Calculated properties

1. ZnLi2OSe (space group #123), -1.2% uniaxial strain along [100]: MACE-MPA-0 (machine-learned potential) (remark: without LO-TO splitting) maximum zone-center phonon frequency (no LO-TO splitting) 532 1/cm
2. intermetallic Nb3MoRu5Co3 (space group #25), +1% uniaxial strain along [001]: revTPSS mean atomic volume 13.8 Å³/atom
3. Sr2Hg2CTe (space group P-6): MACE-MPA-0 (machine-learned potential) (remark: without LO-TO splitting) maximum zone-center phonon frequency (no LO-TO splitting) 274 1/cm
4. α-GeTe (space group #160), -0.8% biaxial strain in the (0001) plane: DFT (PBEsol) mean atomic volume 26.0 Å³/atom [observed: unstrained GeTe (Fm-3m): volume 27.27 Å³/atom (diffraction)]
5. Al2AsSb (space group #160), -2% biaxial strain in the (11-20) plane: PBE0 calculated smallest valence-to-conduction band gap at the same k-point 1.671 eV
6. intermetallic NaLi5Bi2 (space group #156): DFT (PBEsol) mean atomic volume 22.4 Å³/atom
7. MoW3S3Se5 (space group #8), +0.8% biaxial strain in the (100) plane: PET-OMAD-S+D3(BJ) (machine-learned potential) mean atomic volume 18.1 Å³/atom
8. intermetallic AuIn4 (space group #12): MS2 average DOS within approximately ±0.2 eV of the Fermi level 0.390 states/eV per atom
9. NaGa4 (space group I4/mmm), -3.6% biaxial strain in the (001) plane: MACE-MPA-0 (machine-learned potential) mean atomic volume 20.0 Å³/atom [observed: unstrained NaGa4 (I4/mmm): volume 20.17 Å³/atom (diffraction)]
10. AlGa6P4As3 (space group #160): MACE-MPA-0 (machine-learned potential) lowest Γ-point phonon frequency excluding acoustic modes (imaginary reported as negative) 37.65 1/cm
11. W2TiMoSe8 (space group Pmm2), at 1.5 GPa: PBE+D3(BJ) average DOS within approximately ±0.4 eV of the Fermi level 0.318 states/eV per atom
12. beta-Si3N4, at 7.5 GPa: DFT-LDA mean clamped-ion dielectric constant 4.242 [observed: Si3N4 (P63/m) at ambient pressure: electronic permittivity 4]
13. MgCdHg3Se5 (space group Imm2): DFT-LDA mean atomic volume 27.5 Å³/atom
14. Sc2InGaO6 (scandium indium gallium oxide) (space group #164): PW91 electron effective mass m* 0.30 mₑ
15. Hf2TiMoSi4 (hafnium titanium molybdenum silicide) (space group #47), at 8 GPa: DFT (PBE) average DOS within approximately ±0.2 eV of the Fermi level 0.623 states/eV per atom
16. cubic CsPbBr3 (space group Pm-3m): DFT (PBEsol) direction-averaged hole mass m_h (harmonic mean) 0.131 mₑ [observed: CsPbBr3 (Pnma): hole mass 0.24 m_e (single crystal, angle-resolved photoelectron spectroscopy)]
17. intermetallic TaAl2 (space group #225): r2SCAN meta-GGA average DOS within approximately ±0.2 eV of the Fermi level 0.951 states/eV per atom, average v_F 3.801 10⁵ m/s
18. intermetallic RuCuAl4 (space group #65), -1% biaxial strain in the (100) plane: DFT (PBEsol) average DOS within approximately ±0.2 eV of the Fermi level 0.325 states/eV per atom, energy relative to the unstrained structure 2.324 meV per atom, average in-plane normal stress (+ tensile, − compressive) -2.728 GPa
19. AgInV2O6 (silver indium vanadium oxide) (space group #123): DFT (PBEsol) (remark: doubtful) net magnetic moment μ 0.07 μB/atom
20. hexagonal CdS, at 4 GPa: DFT (PBE) mean atomic volume 24.4 Å³/atom [observed: CdS (P63mc) at ambient pressure: volume 25.12 Å³/atom (diffraction)]
21. B2 ZnAg, -1% uniaxial strain along [111]: r2SCAN meta-GGA mean atomic volume 15.4 Å³/atom [observed: unstrained ZnAg (Pm-3m): volume 15.72 Å³/atom (diffraction)]
22. La2MnAlO6 (lanthanum manganese aluminum oxide) (space group #148), on the lattice of La2MnFeO6: DFT (PBE) average DOS within approximately ±0.2 eV of the Fermi level 0.309 states/eV per atom, spin polarization P close to the Fermi level 100 %, largest single-site spin moment (m_max) 3.587 μ_B
23. AgHgI2, sheet: PBE+D3(BJ) electron work function 5.08 eV
24. AgBSi (space group #194): PET-OMAD-S (machine-learned potential) mean atomic volume 13.9 Å³/atom